Simulation summary

PBEsol predicts that Sn2BeMgP2As2 (P1) ((001)-plane biaxial strain: +3%) has a volume of 23.9 Å3/atom.

HSE06 gives CsClF6 (R-3m) (+2% uniaxial strain along [11-20]) a volume of 19.4 Å3/atom.

r²SCAN+rVV10 gives CuYOSe (P4/nmm) (under 5 GPa pressure) a volume of 15.4 Å3/atom.

PBEsol gives AlMoNb2 (P4_2/mmc) a volume of 16.3 Å3/atom.

LDA gives Al2GaLuSe6 (R3m) a volume of 23.4 Å3/atom.

PBEsol predicts that TlO3Cl (R3m) has a volume of 17.1 Å3/atom.

PET-OMat-S (machine-learned potential) gives trigonal barium disilicide (P-3m1) a volume of 25.7 Å3/atom. Experimentally, it has a volume of 25.20 Å³/atom (diffraction).

PBEsol+D3(BJ)-ATM gives MgAgCsTe2 (I-4m2) a volume of 30.1 Å3/atom.

HSE12s+SOC predicts that Al4YSr (F-43m) ((110)-plane biaxial strain: -1%) has a volume of 21.4 Å3/atom.

r2SCAN predicts that Sn2Pb2S3Te (Cm) has a volume of 28.1 Å3/atom.

PET-MAD-S 1.6 (machine-learned potential) gives Tl2AsPF8 (C2) a volume of 18.3 Å3/atom.

PET-OMat-S (machine-learned potential) gives HfTa3Nb4 (P4/mmm) a volume of 18.7 Å3/atom.

HSE06 gives Sn2CuAuPd (P3m1) a volume of 19.3 Å3/atom.

r2SCAN gives Al4Au4Zr3Hf (Imm2) a volume of 18.6 Å3/atom.

HSE06 predicts that ordered Ga0.5Al0.5Sb (R3m) has a volume of 29.1 Å3/atom.

r²SCAN+rVV10 gives Hg2SnSiAs4 (I-4) (-1% biaxial strain in the (001) plane) a volume of 25.7 Å3/atom.